Computed values

Compound  Space group  System  Functional  Remark  Result  measured
AuCu3  R-3m  -  EAM (force field)  -  mean atomic volume 13 A^3/atom  AuCu3 (Pm-3m): volume 13.08 Å³/atom (diffraction)
rutile-type silicon(IV) oxide (001)  -  5.4 Å thick layer  PBEsol  -  E_vac − E_CBM 3.3 eV  SiO2 (amorphous): electron affinity 0.9 eV (298 K)
ordered AlP0.5Sb0.5 (11-20)  R3m  10.3 Å thick layer  r2SCAN+D3(BJ)  -  E_vac − E_VBM 5.2 eV  -
HfTaC2  R-3m  substitutional Sc impurity at the Ta site, with 25% scandium  SCAN  -  electronic density of states near the Fermi level (within about 0.4 eV) 0.191 states/eV per atom  -
WNbS2Se2  P3m1  substitutional Cr impurity at the Nb site, site fraction 1/4  vdW-DF-cx  doubtful: it includes the strain energy of another functional's geometry  energy of substitution 1.2 eV  -
GaAl2Bi3 (010)  Imm2  13.5 Å thick layer  r2SCAN  -  E_vac − E_CBM 4.1 eV  -
ordered Cd0.5Hg0.5Te  P3m1  substitutional Zn impurity at the Hg site, site fraction 1/9  r2SCAN  -  energy of substitution -0.7 eV  -
Si2GeN4 (010)  P2_1/m  6.0 Å thick layer  PBE  -  E_vac − E_VBM 6.2 eV  -
WGeSi (110)  I4mm  9.2 Å thick layer  PBE  -  electronic density of states near the Fermi level (within about 0.2 eV) 0.585 states/eV per atom  -
ScVC2  R-3m  -  PBE  -  heat of formation -0.5 eV/atom  -
alpha-molybdenum(IV) telluride  -  atomically thin sheet, 2-layer  HSE06@PBE  -  E_vac − E_CBM 3.5 eV  MoTe2 (P63/mmc): electron affinity 4.14 eV (film, 5.6 nm, UPS valence edge combined with the Tauc gap)
zinc-blende boron monophosphide (110)  F-43m  8.0 Å thick layer  HSE06@PBE  -  E_vac − E_VBM 6.1 eV  -
arsenopyrite-type FeSbS  -  -  PBEsol  -  cell length a 5.974 Å; b 5.843 Å; unit cell dimension c 5.960 Å; crystallographic density Dx 7.261 g cm⁻³; mean nearest-neighbor separation 2.293 Å; lattice angle β of the conventional cell 112.8 deg  a = 6.049, b = 5.934, c = 6.051 Å (single crystal, single-crystal X-ray diffraction, on the paper's own axes), density 6.91 g/cm³ (gudmundite)
zinc-blende gallium bismide (110)  F-43m  6.7 Å thick layer  PBEsol  -  electronic density of states near the Fermi level (within about 0.2 eV) 0.174 states/eV per atom  -
Hf4WC5  Immm  -  PBEsol  -  electronic density of states near the Fermi level (within about 0.4 eV) 0.259 states/eV per atom  -
arsenolamprite (arsenic)  -  atomically thin sheet, 2-layer  PBE+D3(BJ)  -  E_vac − E_CBM 4.1 eV  -
ordered In0.5Ga0.5P  P3m1  -  PBEsol  -  cell length a 7.988 Å; unit cell dimension c 6.551 Å  -
ordered Ge1.5Si1.5N4  P-6  neutral Ge-on-Si antisite, 28-atom supercell, referenced to the pure elements  PET-OMat-S (machine-learned potential)  -  defect formation energy 2.5 eV  -
B2NP (11-20)  R3m  10.1 Å thick layer  LDA  doubtful: it includes the strain energy of another functional's geometry  γ_surf 0.8 J/m^2  -
LiC  Immm  substitutional B impurity at the C site, site fraction 1/16  PBE  -  calculated largest spacing between adjacent energy levels near the Fermi level 1.819 eV; calculated E_LUMO − E_HOMO 1.000 eV  -
ordered Hf0.5Zr0.5O2 (001)  P2_1/c  5.4 Å thick layer  PBEsol  -  mean nearest-neighbor separation 1.960 Å; film thickness (nucleus to nucleus) 4.245 Å; shortest interatomic contact 1.936 Å  -
zirconium(IV) oxide  C2/m  -  PBEsol  -  calculated largest spacing between adjacent energy levels near the Fermi level 4.408 eV; calculated E_LUMO − E_HOMO 4.408 eV  ZrO2 (P21/c): band gap 5.5 eV
2H-WSSe  -  atomically thin sheet, 1-layer slab  revTPSS  doubtful  E_vac − E_CBM 3.3 eV  -
pyrite-type palladium diselenide  -  -  rev-vdW-DF2  -  electronic density of states near the Fermi level (within about 0.4 eV) 0.563 states/eV per atom  -
TiVCo2Si2 (010)  P2_1/m  5.4 Å thick layer  PBE  -  electronic density of states near the Fermi level (within about 0.2 eV) 1.188 states/eV per atom  -
MoSi7C8  R3m  substitutional N impurity at the C site (site 5 of 8), with 4.17% nitrogen  r2SCAN  -  electronic density of states near the Fermi level (within about 0.4 eV) 0.149 states/eV per atom  -
HfTiC2  P4/mmm  (110) surface, 4.5 Å film  PBEsol  -  γ_surf 1.9 J/m^2  -
Ga3SbS4  I4/mmm  substitutional As impurity at the Sb site, site fraction 1/4  PBE  -  electronic density of states near the Fermi level (within about 0.4 eV) 0.381 states/eV per atom  -
half-Heusler LiAlGe  -  substitutional As impurity at the Ge site, site fraction 1/16  r2SCAN  -  cell length a 5.957 Å; average of the 8 shortest interatomic distances from the doping site 2.624 Å; ΔV/V (per-atom volumes) -0.202 %  -
T′-lanthanum copper oxide (100)  -  4.0 Å thick layer  PBEsol  -  work function φ 4.5 eV  -
HfSTe  -  substitutional vanadium impurity at the Hf site in a sheet, +2% in-plane biaxial strain, 8.33% V doping  HSEsol  doubtful: the k-mesh, or the interpolation on it, may be too coarse  E_vac − E_VBM 5.4 eV  -
ordered Mg0.5Zn0.5Se  P3m1  -  MACE-MPA-0 (machine-learned potential)  without LO-TO splitting  ω_max(Γ) 305 cm-1  -